We ran GGA-PBE on rhombohedral Co4GeSi3 (R3) (-1.5% (0001) biaxial strain) and found that its mean atomic volume is 11.1 Å³/atom.

We ran r2SCAN+D3(BJ) on hexagonal AlBP2 (P-6m2) and found that its mean atomic volume is 20.8 Å³/atom.

We ran r²SCAN on cubic BaPbO3 (Pm-3m) and found that its mean atomic volume is 16.0 Å³/atom. As measured, BaPbO3 (C2/m) has a volume of 15.47 Å³/atom (diffraction).

When trigonal RuCoNiSi6 (P3m1) is calculated with PET-OMat-S (machine-learned potential), the lowest zone-centre optic mode frequency (negative when imaginary) is 81.43 cm⁻¹.